DFT results

crystal  space group  case  theory  remark  result  experiment
ordered In0.8Al0.2P  R3m, No. 160  -  PET-OMAD-S (machine-learned potential)  -  lowest ω_opt(Γ) (< 0 if imaginary) 39.65 cm-1  -
HfVC  Pnma  -  MACE-MPA-0 (machine-learned potential)  -  formation energy from the elements -0.47 eV per atom  -
wurtzite AlN  -  -1.6% uniaxial strain along [0001]  PBE  without LO-TO splitting  highest-frequency Γ mode without LO–TO splitting 717 cm-1  AlN (F-43m): highest zone-centre phonon = 646 cm⁻¹ (film, infrared spectroscopic ellipsometry)
HfV3N4  P4/mmm, No. 123  on the lattice of HfTi3N4  rSCAN  doubtful  N(E) within ~0.2 eV of EF 0.647 states/eV per atom; spin polarization ratio near the Fermi energy 38.61 %; highest spin magnetic moment among all atomic sites 1.538 Bohr magnetons  -
Ge5Si9  R3m, No. 160  -  Tersoff (force field)  -  compression modulus 89 GPa  -
ordered GaTe0.125Se0.875  P3m1, No. 156  -1.6% biaxial strain in the (0001) plane  PBEsol+D3  -  average electron effective mass 0.11 m0  -
ZrNb2N3  I4/mmm, No. 139  -  PBE  -  calculated electronic band gap 0.00 eV  -
ordered CdS0.5Se0.5  Cm, No. 8  Cm order with 50% unlike pairs  r2SCAN  -  average volume per atom 27.2 Å³/atom  -
TaHfN  P4/nmm, No. 129  -  MACE-MPA-0 (machine-learned potential)  -  elastic modulus C44 55.52 GPa; polycrystalline Poisson's ratio ν (Hill average) 0.356; longitudinal wave speed cL in a polycrystal 4.421 km/s; polycrystalline shear wave velocity 2.091 km/s; θD from the mean sound velocity 287.1 K  -
Cd3InAlO6  R3m  on the lattice of Zn3InAlO6  PBEsol  -  calculated Eg^dir 0.328 eV  -
InBP2  P-4m2, No. 115  -  PET-OMat-S (machine-learned potential)  -  GH 45.72 GPa; Hill-averaged Young's modulus 117.8 GPa; elastic modulus C11 151.7 GPa; elastic modulus C12 48.31 GPa; elastic modulus C13 66.66 GPa; elastic modulus C33 173.4 GPa  -
BeZn3S3Se  P3m1, No. 156  -  PBEsol  -  compression modulus 78 GPa  -
9R Li  R-3m  +1% uniaxial strain along [0001]  PET-MAD-S 1.6 (machine-learned potential)  without LO-TO splitting  highest-frequency Γ mode without LO–TO splitting 267 cm-1  -
GaBAsSb  Pmm2  -  PBE  without LO-TO splitting  highest-frequency Γ mode without LO–TO splitting 546 cm-1  -
ordered BeZnS0.5Te1.5  Cm, No. 8  +1% biaxial strain in the (001) plane  PBEsol  -  calculated electronic band gap 1.27 eV  -
V2WTa2C5  R-3m, No. 166  -  MACE-MPA-0 (machine-learned potential)  -  formation energy from the elements -0.38 eV per atom  -
α-MnS  -  on the lattice of MnSe  PBEsol  without LO-TO splitting  highest-frequency Γ mode without LO–TO splitting 168 cm-1  unstrained MnS (rock salt, Fm-3m): highest zone-centre phonon = 185 cm⁻¹ (infrared reflectance)
Be3ZnO3Se  Pm, No. 6  -1.5% uniaxial strain along [100]  PBEsol  -  first-shell Se bond distance (max.) 2.648 Å; strain averaged over the two transverse directions 0.406 %  -
GdNiSn  Pnma  -  PBE+U  -  average volume per atom 21.0 Å³/atom  volume = 20.76 Å³/atom (diffraction)
ordered Mg0.25Cd0.5Zn0.25O  P3m1, No. 156  -4.5% biaxial strain in the (0001) plane  MACE-MPA-0+D3(BJ) (machine-learned potential)  -  E(ε) − E(0) 26.62 meV atom⁻¹; average in-plane stress (tensile positive) -7.159 GPa  -
MgPbZnS3  Imm2  at 2 GPa  PBE  -  average volume per atom 20.2 Å³/atom  -
InNbC2  P63mc  -  HSE06@PBE  -  calculated electronic band gap 1.17 eV  -
rutile FeF2  -  -  WC  -  highest spin magnetic moment among all atomic sites 3.486 Bohr magnetons  ordered moment = 3.93 μB (rutile, single crystal, for Fe, high-energy nonresonant magnetic x-ray diffraction)
TaNbMo3  Cm, No. 8  -2% uniaxial strain along [010]  PBEsol  -  N(E) within ~0.2 eV of EF 0.516 states/eV per atom; E(ε) − E(0) 7.333 meV atom⁻¹; uniaxial stress (+ tensile, − compressive) -7.183 GPa  -
Ta2TiC3  Immm, No. 71  -1% biaxial strain in the (010) plane  PBE  -  average volume per atom 10.7 Å³/atom  -
ordered Hg0.5Zn0.5S  R3m, No. 160  -  r2SCAN+rVV10  doubtful: it includes the strain energy of another functional's geometry  formation energy from the elements -0.57 eV per atom  -
Bi2FeAlO6  R3, No. 146  +2.25% shear strain between [1-100] and [0001]  PBEsol  doubtful  directionally averaged hole effective mass (harmonic mean) 2.887 m0  -
Nb6CN2  P312, No. 149  -  LDA  -  N(E) within ~0.2 eV of EF 0.339 states/eV per atom  -
PbTe  Fm-3m, No. 225  at 4 GPa  PET-OMat-S (machine-learned potential)  -  average volume per atom 32.5 Å³/atom  PbTe (Fm-3m) at ambient pressure: volume = 33.73 Å³/atom (diffraction)
K2Sb2Co2O7  C2/m, No. 12  -  PBE+U  -  average volume per atom 19.1 Å³/atom  -
Ag2Bi2SO3  Imm2  on the lattice of Na2Bi2SO3  r2SCAN+D3(BJ)  -  calculated Eg^dir 1.365 eV  -
rhombohedral Al4C3  R-3m  +4.5% biaxial strain in the (11-20) plane, other dimensions held  PBEsol  without LO-TO splitting  highest-frequency Γ mode without LO–TO splitting 744 cm-1  Al4C3 (R-3m): highest zone-centre phonon = 864 cm⁻¹ (the highest of six Raman-active modes, at room temperature, by Raman spectroscopy, on a powder)